First-principles data

crystal	space group	system	observed	theory	remark	electron affinity [eV]
InGaO3	R-3, #148	(0001) face, 9.4 Å film	-	GGA-PBEsol	-	4.51
Cu2O	Pn-3m	(111) surface, 7.3 Å film	Cu2O (cuprite, Pn-3m): electron affinity = 3.1 eV (300 K, approximate)	HSE03	-	3.91
Sc4AlInN6	Cmmm, #65	(010) face, 6.7 Å film	-	GGA-PBE	-	2.70
orthorhombic GeSe	-	2D slab, 2 layers	GeSe (Pnma): electron affinity = 4.27 eV (ionisation energy less the band gap)	HSE06@PBE	-	3.30
tetradymite-type Bi2SeTe2	R-3m	sheet, 2 layers	-	PBE+D3(BJ)	-	4.60
AlBN2	Cm, #8	(010) face, 8.2 Å film	-	GGA-PBEsol	-	2.74
ZnGeCl6	C2	sheet, 2 layers	-	HSE06@PBE	-	4.72
Bi3SbO2S4	-	2D slab	-	GGA-PBEsol	doubtful	3.62
wurtzite SnC	-	(10-10) face, 15.4 Å film, hydrogen-capped	-	HSE	-	2.46
ZnTiMoO6	Cm, #8	(010) face, 3.7 Å film	-	DFT-LDA	-	4.79
CdSe	-	(10-10) surface slab, about 15 Å thick, with S for the outermost Se	-	GGA-PBEsol	-	4.74
zinc-blende AlN	-	(110) face, 4.6 Å film	AlN (phase not stated): electron affinity = 1.9 eV (clean surface, approximate)	GGA-PBEsol	-	3.61
CdSbSe3	-	neutral selenium vacancy in a sheet, 30-atom cell	-	GGA-PBEsol	doubtful	4.85
TiO2	P6222	(11-20) surface, 9.5 Å film	TiO2 (rutile, P42/mnm): electron affinity = 4 eV (single crystal, derived from Au barrier height, assuming effective mass 9 m0, Au Schottky barrier)	GGA-PBE	-	4.27
HgZn2Te3	P3m1	(11-20) surface, 8.8 Å film	-	HSE06@PBE	-	3.51
antifluorite Mg2Ge	Fm-3m	(111) surface, 3.7 Å film	-	rSCAN	-	2.74